First-principles data

MoReS4, free-standing 2D crystal / HSEsol (remark: doubtful: this k-mesh is coarse for a metal) / WF: 4.8 eV
(001) tetragonal TaSi2 surface (I4/mmm), 8.2 Å slab / DFT (PBE) / WF: 4.1 eV [experimental value: TaSi2 (P6222): work function 4.71 eV (298 K)]
ScSe, (001) film, about 8 Å thick, with In for the outermost Sc / DFT (PBE) / WF: 4.2 eV
millerite (NiS) (R3m), (11-20) surface, 9.4 Å slab / optB86b-vdW / WF: 5.5 eV
PdSn (Pnma), (100) surface, 6.1 Å film / rev-vdW-DF2 / WF: 4.3 eV
Sb, (10-11) slab, roughly 11 angstroms thick / DFT (PBE) (remark: doubtful: a label or description may not fit the structure that was computed) / WF: 4.5 eV
(010) orthorhombic Hf2ZrCN2 surface (Imm2), 6.9 Å slab / DFT (PBE) / WF: 2.6 eV
(001) beta-W surface, 3.1 Å slab / DFT (PBEsol) / WF: 4.4 eV [experimental value: W (Im-3m): work function 4.5 eV (single crystal, (001) face, photoemission)]
PtNiAl3, (11-20) slab, ~8 Å thick, outermost Al replaced by Ru / DFT (r2SCAN) (remark: doubtful) / WF: 4.8 eV
ScNbGa2, (110) film, about 8 Å thick, with Ta for the outermost Nb / DFT (PBE) / WF: 3.7 eV
MnZnS2, (110) slab, thickness ≈ 7 Å, indexed as {100} in the underlying cubic cell / PBE+rVV10L / WF: 4.2 eV
(11-20) θ-TaN surface (P-6m2), 13.2 Å slab / r2SCAN+rVV10 / WF: 4.7 eV [experimental value: TaN (phase not stated): work function 4.3 eV (film, approximate, gate metal)]
Al, (10-10) slab, ~7 Å thick, outermost Al replaced by Ni / DFT (PBE) / WF: 4.5 eV
(11-20) hexagonal MnBi surface (P63/mmc), 6.3 Å slab / DFT (LDA) / WF: 4.4 eV
(110) tetragonal NbCo2Al surface (P4/mmm), 7.8 Å slab / DFT (r2SCAN) / WF: 4.5 eV
(101) tetragonal CoNiSi4 surface (P4/mmm), 6.2 Å slab / DFT (PBEsol) / WF: 5.1 eV
PdNiSi2 (P21/m), (010) surface, 10.1 Å film / DFT (PBE) / WF: 4.7 eV
HfTaB2 (P4/mmm), (110) surface, 9.3 Å film / r2SCAN+rVV10 / WF: 5.1 eV
HfZrZn, (110) film, about 9 Å thick, with Ag for the outermost Zn / DFT (PBEsol) / WF: 4.1 eV
(001) B20 NiSi surface, 13.4 Å slab / DFT (LDA) / WF: 4.9 eV [experimental value: NiSi (Pnma): work function 4.82 eV]
(100) orthorhombic IrPtGeSi surface (Pmn21), 5.4 Å slab / PW91 / WF: 4.7 eV
(11-20) rhombohedral TiMoC2 surface (R-3m), 4.5 Å slab / DFT (r2SCAN) / WF: 4.2 eV
(10-10) alpha-Y surface, 12.5 Å slab / DFT (LDA) / WF: 3.4 eV [experimental value: Y (P63/mmc): work function 3.1 eV (photoelectric measurement)]
PbSi3C3Sn, P replacing C (P_{C}) (site 1 of 3) in a sheet, dopant: P, 8.33% / vdW-DF (remark: doubtful: the k-mesh, or the interpolation on it, may be too coarse) / WF: 4.1 eV
WTaSi4 (Cmmm), (100) surface, 6.9 Å film / DFT (LDA) / WF: 4.5 eV
(001) tetragonal Hf2Ag surface (I4/mmm), 11.8 Å slab / DFT (PBE) / WF: 3.8 eV
(110) fluorite-type TiH2 surface, 13.9 Å slab / DFT (LDA) / WF: 3.6 eV
PtAl, (110) slab, ~13 Å thick, outermost Al replaced by Mn / DFT (PBEsol) / WF: 4.8 eV
(001) FeB-type TiSi surface, 5.0 Å slab / DFT (PBE) / WF: 4.3 eV
(10-10) rhombohedral Ba4HgCdSn2 surface (R-3m), 3.5 Å slab / DFT (PBE) / WF: 2.6 eV
(11-20) rhombohedral Ca2N surface (R-3m), 5.3 Å slab / DFT (PBEsol) / WF: 2.4 eV [experimental value: Ca2N (R-3m): work function 3.5 eV (photoemission)]
Hf2N2IBr, Se substituting for Br in a sheet, 1 in 4 / DFT (PBE) (remark: doubtful) / WF: 6.2 eV